Simulation summary

Calculations on a (110) thin film of Ti₂ZnGe₃ (thickness ≈ 8 Å, indices referred to the ordered cell, Zr substituted for the outermost Ti) with r²SCAN yield a work function of 4.01 eV.

Calculations on the (100) surface plane of TbAu₂Si₂ in I4/mmm (6.4 Å slab) with PBEsol yield a work function of 4.43 eV.

With HISS, we obtain for the (100) surface of YRh2Ga2 in P4/nmm (8.4 Å film) a work function of 3.94 eV.

With PBEsol, we obtain for a (110) thin film of YbIr (t ≈ 12 Å, outermost Ir atoms replaced with Ag) a work function of 3.37 eV.

Calculations on the (001) surface plane of NaCrF₆ in Fm3̄m (12.2 Å slab) with r²SCAN (remark: doubtful: the run may have ended in a false, metastable or unconverged electronic or spin state) yield a work function of 8.05 eV.

With PBEsol, we obtain for the (100) surface of Au3Ag8 in C2/m (8.7 Å film) a work function of 4.40 eV.

With r²SCAN-L, we obtain for the (010) surface plane of Mg₇Zn₂Al₂ in C2/m (8.2 Å slab) a work function of 3.51 eV.

With r²SCAN+SOC, we obtain for the (101̄0) surface plane of AgAl₅ in P3̄m1 (9.9 Å slab) a work function of 4.20 eV.

Calculations on the (101̄0) surface plane of 211 MAX phase Ta₂AlC (8.0 Å slab) with r²SCAN+SOC yield a work function of 4.29 eV.

Calculations on the (100) surface plane of TiIr₂Ga in I4/mmm (8.1 Å slab) with HSE06 yield a work function of 4.51 eV.

Calculations on a (111) thin film of Sr₂Rh (with a thickness of about 8 Å) with r²SCAN yield a work function of 2.38 eV.

With r²SCAN+SOC, we obtain for the (010) surface plane of VMo₂ in P2₁/m (10.9 Å slab) a work function of 4.59 eV.

With HSE06, we obtain for a nanosheet of Hf₂TaSSe₅ (remark: doubtful) a work function of 4.89 eV.

With vdW-DF2, we obtain for the (001) surface plane of ScNiGa₂ in Cmcm (6.4 Å slab) a work function of 4.17 eV.

Calculations on the (010) surface of InSn5 in Cmmm (21.6 Å film) with LDA yield a work function of 4.40 eV.

With HISS, we obtain for the (110) surface of Mn2CoZn in P4mm (6.0 Å film) (remark: doubtful: the run may have ended in a false, metastable or unconverged electronic or spin state) a work function of 4.63 eV.

With r²SCAN, we obtain for the (112̄0) surface plane of PdSnSe₂ in R3̄m (5.9 Å slab) a work function of 4.71 eV.

With PBEsol, we obtain for the (001) surface plane of VPtB in Cmcm (10.2 Å slab) a work function of 4.63 eV.

With HSE06, we obtain for the (112̄0) surface plane of HfTi₂C₂N in P3m1 (4.7 Å slab) a work function of 3.68 eV.

Calculations on a sheet of 1T-TiTe2 in P-3m1 (1 layer) with r²SCAN+rVV10 yield a work function of 4.95 eV. When TiTe2 (1T-CdI2 type, P-3m1) is measured, the work function is 5.5 eV ((001) face, very-low-energy electron diffraction).

Calculations on the (101̄0) surface plane of RhCo in P3̄m1 (11.3 Å slab) with r²SCAN yield a work function of 4.64 eV.

With PBEsol+SOC, we obtain for the (110) surface plane of HfMnIrRh in F4̄3m (4.4 Å slab) a work function of 4.24 eV.

With HSE12s+SOC, we obtain for the (110) surface of PtGaGe in F-43m (6.3 Å film) a work function of 4.71 eV.

Calculations on the (001) surface plane of TiTa₆W₅ in Immm (20.5 Å slab) with HISS yield a work function of 5.06 eV.

With HSE06, we obtain for the (112̄0) surface plane of Ti₃VCN₃ in R3m (4.4 Å slab) a work function of 3.39 eV.

Calculations on the (100) surface plane of Pu₂Rh₂In in P4/mbm (7.4 Å slab) with PBEsol yield a work function of 3.16 eV.

Calculations on the (001) surface plane of TiSe₂ in Fd3̄m (12.6 Å slab) with optB86b-vdW yield a work function of 5.63 eV.

With r²SCAN, we obtain for the (110) surface of MnFe2Ni2 in P4/mmm (6.9 Å film) a work function of 4.38 eV.

With r²SCAN, we obtain for the (001) surface plane of Rb₂MnCu₂Te₄ in C2/m (9.6 Å slab) a work function of 4.18 eV.

Calculations on the (001) surface plane of VNbO₄ in C2/m (12.5 Å slab) with GAM yield a work function of 4.16 eV.

With r²SCAN, we obtain for a (001) thin film of Mg₂Zr₂Zn (thickness ≈ 10 Å, indices referred to the ordered cell, Hg substituted for the outermost Mg) a work function of 3.91 eV.

Calculations on a (110) thin film of ScZrPtPd (t ≈ 9 Å, outermost Pd atoms replaced with Ag) with r²SCAN yield a work function of 3.81 eV.